Nb2CoIr5 (space group I4/mmm) by BEEF-vdW → calculated Eg 0.00 eV
Sc3Sb2Te, (010) thin film, film thickness ~12 Å, {110}-oriented with respect to the parent cubic axes, Bi in place of the outermost Sb by r2SCAN meta-GGA → calculated Eg 0.00 eV
Pt2AuCu (space group No. 194), (11-20) facet, 6.9 Å slab by HSE06 hybrid DFT → calculated Eg 0.00 eV
RbSnCl3 (space group No. 11), (001) facet, 7.8 Å slab by DFT (PBEsol) → calculated Eg 3.60 eV
Pd12AlCd3 (space group Im-3m) by LAK → calculated Eg 0.00 eV
GeS (space group No. 156), two-dimensional structure, 2 layers thick by rVV10 → calculated Eg 1.26 eV [observed: GeS (Pnma): band gap 1.6 eV (nanostructure, 60 layers, absorption edge)]
Cd2STe (space group No. 122) by WC → calculated Eg 0.57 eV
hcp In by HSE06 hybrid DFT → calculated Eg 0.00 eV [observed: In (I4/mmm): band gap 0 eV (a metal, no gap)]